DFT results

CoI2·2H2O in P-1, No. 2 by r2SCAN+U+rVV10 → calculated VBM–CBM gap 2.2 eV
C18H16Cl2N4O2S2 in P-1, No. 2 by r2SCAN+rVV10 → number of 2p electrons per nitrogen atom in filled states 3.6, N 2p-band center vs. VBM (occupied states) -5.95 eV, number of 3p electrons per sulfur atom in filled states 4.4, S 3p-band center vs. VBM (occupied states) -1.14 eV, number of 3p electrons per chlorine atom in filled states 5.0, Cl 3p-band center vs. VBM (occupied states) -3.52 eV
CrCo3Ni12 in P4/mmm, No. 123 by r2SCAN → number of 3d electrons per chromium atom in filled states 5.2, Cr 3d-band center vs. EF (occupied states) -1.92 eV, number of 3d electrons per cobalt atom in filled states 7.7, Co 3d-band center vs. EF (occupied states) -3.24 eV, number of 3d electrons per nickel atom in filled states 8.8, Ni 3d-band center vs. EF (occupied states) -2.43 eV
LiCa3RuO6 in R-3c, No. 167 by r2SCAN → magnitude of CQ(Ca) 1.57 MHz, highest NQR transition frequency for Ca 0.334 MHz, Vzz at the Ru nucleus -0.34 ×10²¹ V/m², η of the EFG at Ru 0.00, magnitude of CQ(Ru) 3.80 MHz, highest NQR transition frequency for Ru 1.14 MHz
NaLiCd2F6 in R3, No. 146 by r2SCAN → calculated lowest direct bandgap 4.37 eV
TbPdTl in P-62m by r2SCAN → reflectance (λ = 450 nm) 45 %, reflectance (λ = 550 nm) 54 %, reflectance (λ = 633 nm) 51 %, reflectance (λ = 650 nm) 50 %
V6Mn5Ir in Immm, No. 71 by r2SCAN → total magnetic moment per atom 0.1 μB per atom
Rb2KMg2Cl7 in I4/mmm, No. 139 by r2SCAN+rVV10 shifted to the HSE06 gap → photon energy hν at the 1 per micron onset of direct absorption 6.55 eV, calculated absorption threshold measured from the band-gap energy 0.38 eV, photon energy hν at the 10 per micron onset of direct absorption 7.27 eV, α_direct at λ = 589 nm 0.00 per μm, limiting efficiency of a 0.5-micrometre-thick solar cell based on the direct absorption spectrum 0.0 %
Cs3Au2F in Cmcm, No. 63 by r2SCAN → avg. Bader charge (Cs) 0.82 e, avg. Bader charge (Au) -0.78 e, avg. Bader charge (F) -0.88 e
Bi6Ti3MoO18 in P1, No. 1 by r2SCAN shifted to the HSE06 gap → photon energy hν at the 1 per micron onset of direct absorption 3.38 eV, calculated absorption threshold measured from the band-gap energy 0.16 eV, photon energy hν at the 10 per micron onset of direct absorption 3.95 eV, α_direct at λ = 589 nm 0.00 per μm, limiting efficiency of a 0.5-micrometre-thick solar cell based on the direct absorption spectrum 1.6 %
Fe2HBr6 in P-1, No. 2 by r2SCAN+U+rVV10 → volume 29 Å^3/atom
LiRa2IO6 in Fm-3m, No. 225 by r2SCAN → avg. Bader charge (Li) 0.93 e, avg. Bader charge (Ra) 1.65 e, avg. Bader charge (I) 3.56 e, avg. Bader charge (O) -1.30 e
MnInCrO4 in Imma, No. 74 by r2SCAN+U shifted to the HSE06 gap → na(589 nm) 2.09, refractive index for 589 nm light polarised parallel to the b-axis 2.08, RI at 589 nm (along c) 2.08
In7Ga3Sn2 in P2/m by r2SCAN → nearest-neighbour Ga–Ga distance 2.48 Å, shortest Ga–Sn bond length 2.77 Å, shortest In–Ga bond length 2.86 Å, nearest-neighbour In–In distance 3.01 Å
Sr4LaTi5O15 in C2/m, No. 12 by r2SCAN+U → volume 12 Å^3/atom
Na2MgGeBr6 in R3, No. 146 by r2SCAN+rVV10 → mean Bader basin volume V_Bader of Na 9.5 Å^3, mean Bader basin volume V_Bader of Mg 6.1 Å^3, mean Bader basin volume V_Bader of Ge 17.9 Å^3, mean Bader basin volume V_Bader of Br 38.6 Å^3
Ni3TeO6 in P21/c by r2SCAN+U → number of 3d electrons per nickel atom in filled states 8.2, Ni 3d-band center vs. VBM (occupied states) -2.79 eV, number of 5s electrons per tellurium atom in filled states 0.7, Te 5s-band center vs. VBM (occupied states) -10.09 eV, number of 5p electrons per tellurium atom in filled states 1.2, Te 5p-band center vs. VBM (occupied states) -6.00 eV
Sr2Pt4Al3 in Cmce, No. 64 by r2SCAN → Fermi-level DOS projected onto Sr 4d orbitals (per eV per Sr atom) 0.35, Fermi-level DOS projected onto Pt 5d orbitals (per eV per Pt atom) 0.19, Fermi-level DOS projected onto Al 3p orbitals (per eV per Al atom) 0.38
Ba2Ir3 in Cmce, No. 64 by r2SCAN → product of resistivity and electron mean free path along the least favourable axis 579 ×10⁻¹⁶ Ω m²
Rb2Ti(IO3)6 in R-3, No. 148 by r2SCAN → volume 16 Å^3/atom [measured: volume 15.81 Å³/atom (296 K, diffraction)]
Ti2FeCoRh2Al2 in P-4m2, No. 115 by r2SCAN (remark: metallic, and in good metals electrons carry most of the heat) → K/G 1.70, vl 6.96 km/s, S-wave velocity VS 4.00 km/s, average acoustic velocity 4.44 km/s, Debye temp. 561 K, κ_min 1.5 W/m·K
Ta3VSe6 in P6322, No. 182 by r2SCAN → DOS at the Fermi level (SOC included) 0.17 per eV per atom
CaHf2N3 in Immm, No. 71 by r2SCAN → reflectance (λ = 450 nm) 23 %, reflectance (λ = 550 nm) 19 %, reflectance (λ = 633 nm) 24 %, reflectance (λ = 650 nm) 25 %
FrCrN2 in Fd-3m by r2SCAN + SOC → spin-only magnetisation 0.16 T
LaPtZn in Pnma, No. 62 by r2SCAN → spectral position of the reflectivity minimum 440 nm, R at the reflectance dip 41 %
La8Bi4SbTe3 in R-3m, No. 166 by r2SCAN+rVV10 → Vzz at the Sb nucleus -1.83 ×10²¹ V/m², η of the EFG at Sb 0.00, magnitude of CQ(Sb) 24.1 MHz, highest NQR transition frequency for Sb 7.22 MHz, Vzz at the Te nucleus 1.86 ×10²¹ V/m², η of the EFG at Te 0.74
bismuth metasilicate in C2/c, No. 15 by HSE06 → calculated VBM–CBM gap 4.2 eV
C17H12Cl2N2O2Pb in P-1 by r2SCAN+rVV10 → effective mass of electrons 11.00 mₑ
In5GaSn4 in P4/mmm by r2SCAN → product of resistivity and electron mean free path along the least favourable axis 8.14 ×10⁻¹⁶ Ω m²
Hf2AuC in R-3m, No. 166 by r2SCAN → Re(ε) at 633 nm -5.2, imaginary dielectric function ε2(633 nm) 14
Cu2AlBS4 in I-4, No. 82 by r2SCAN → K/G 2.07, vl 6.71 km/s, S-wave velocity VS 3.64 km/s, average acoustic velocity 4.06 km/s, Debye temp. 478 K, κ_min 1.2 W/m·K
LaMgSn in P4/nmm, No. 129 by r2SCAN → density of electronic states at εF 0.36 per eV per atom